Compound & Symmetry & System & Functional & Remark & Result & observed \\
\hline
Pb2ZrTaO6 & P4/mmm & at 12 GPa & MACE-MPA-0 (machine-learned potential) & - & volume 13.4 Å³/atom & - \\
Hg1 Sr1 & Pm3̄m, no. 221 & - & PBE+D3 & - & volume 31.0 Å³/atom & volume = 30.16 Å³/atom (diffraction) \\
post-perovskite CaIrO₃ & - & at 12 GPa & r2SCAN meta-GGA & doubtful & density of states within about 0.2 eV of the Fermi level 0.292 states/eV per atom; largest spin moment on one atom 0.612 μB & - \\
Ag1 O1 Rb1 & I4/mmm, no. 139 & on the lattice of CsAgO & r2SCAN meta-GGA & - & mean distance to the nearest neighbour 2.342 Å; mean distance from the Rb site to its 4 nearest neighbours 3.007 Å & - \\
Co4 Cu1 & Cm, no. 8 & -1% uniaxial strain along [100] & DFT (PBEsol) & - & net magnetic moment 1.25 μB/atom & - \\
HgZn3S4 & Pm & - & PET-OMAD-S (machine-learned potential) & - & volume 20.6 Å³/atom & - \\
Ga1 In1 S2 & P6̄m2, no. 187 & - & HSE06@PBE & - & calculated band gap 1.76 eV & - \\
Cs1 Mn1 Sb1 & P4/nmm, no. 129 & - & HSE06 hybrid DFT & - & calculated smallest direct gap 1.493 eV; largest spin moment on one atom 4.301 μB & ordered moment = 4.31 μB (for Mn, at 10 K, by neutron diffraction) \\
CSi3O8 & R3m & - & DFT-LDA & doubtful: it includes the strain energy of another functional's geometry & formation energy -2.36 eV/atom & - \\
Ge4S2SeTe & Cm & - & DFT (PBEsol) & doubtful: the gap is so narrow that the bands may be inverted & hole mass (harmonic mean over directions) 0.456 m_e & - \\
NiSi2 & Fm-3m & -0.8% biaxial strain in the (110) plane & PET-OMAD-S (machine-learned potential) & - & energy relative to the unstrained cell 1.252 meV/atom; mean in-plane stress, positive in tension -1.839 GPa & - \\
Br4 Cd1 Pb1 & - & free-standing 2D crystal, +0.5% biaxial strain in its plane & DFT (PBE) & - & hole mass (harmonic mean over directions) 1.144 m_e; energy relative to the unstrained cell 0.215 meV/atom; mean in-plane stress, positive in tension 0.128 N/m & - \\
NbZr2MoB8 & Pmmm & - & PET-OMat-S (machine-learned potential) & - & shear modulus (Hill average) 199.7 GPa; Young's modulus (Hill average) 474.4 GPa; Poisson's ratio (Hill average) 0.188; longitudinal speed of sound in a polycrystal 8.900 km/s; transverse speed of sound in a polycrystal 5.518 km/s; elastic Debye temperature 850.5 K & - \\
Au1 Zr2 & I4/mmm, no. 139 & - & MACE-MPA-0 (machine-learned potential) & - & lowest optical phonon at the zone centre (negative if imaginary) 90.17 cm⁻¹ & - \\
Fe & Fm3̄m, no. 225 & - & DFT (PBEsol) & doubtful & lattice constant a 3.403 Å; density 9.409 g/cm³; mean distance to the nearest neighbour 2.407 Å & a = 3.591 Å (γ, fcc, 295 K); Fe (Im-3m): density = 7870 kg/m³ (at STP) \\
As1 Br1 Cd2 & R3̄m, no. 166 & on the lattice of Cd2AsI & DFT (PBE) & - & density of states within about 0.2 eV of the Fermi level 0.228 states/eV per atom; mean Fermi velocity 5.496 10⁵ m/s & - \\
Pb1 Se1 & - & free-standing 2D crystal, +1% uniaxial strain in its plane, at right angles to a shortest lattice vector & revPBE & - & hole mass (harmonic mean over directions) 0.125 m_e & - \\
Al2 Se4 Zn1 & I4̄, no. 82 & - & DFT (PBE) & - & elastic constant C33 60.73 GPa; elastic constant C44 33.56 GPa; Poisson's ratio (Hill average) 0.238; longitudinal speed of sound in a polycrystal 4.116 km/s; transverse speed of sound in a polycrystal 2.412 km/s; elastic Debye temperature 272.8 K & - \\
Ca6 Sn1 Sr1 & P4/mmm, no. 123 & - & DFT-LDA & - & volume 34.1 Å³/atom & - \\
C2 Nb1 Si1 & P3m1, no. 156 & - & SevenNet-l3i5 (machine-learned potential) & - & elastic constant C44 33.50 GPa; Poisson's ratio (Hill average) 0.366; longitudinal speed of sound in a polycrystal 7.404 km/s; transverse speed of sound in a polycrystal 3.407 km/s; elastic Debye temperature 494.4 K & - \\
Al3 Ga1 P4 & Cm, no. 8 & - & HSE06@PBE & - & calculated band gap 2.29 eV & - \\
Ca1 Ge2 & Cmmm, no. 65 & - & DFT (PBEsol) & - & density 4.476 g/cm³; mean distance to the nearest neighbour 2.664 Å; lattice constant a 4.739 Å; lattice constant b 6.896 Å; lattice constant c 4.208 Å; shortest distance from Ca to another atom 3.054 Å & - \\
Ge1 O2 Pb1 & Cm, no. 8 & at 8 GPa & PBE0@PBE & - & calculated band gap 2.40 eV & - \\
Ge1 S1 & R3m, no. 160 & - & DFT (PBE) & - & density 4.175 g/cm³; mean distance to the nearest neighbour 2.558 Å; lattice constant a 3.809 Å; mean distance from the S site to its 3 nearest neighbours 2.558 Å & Ge1 S1 (amorphous): density = 3.31 g/cm³ \\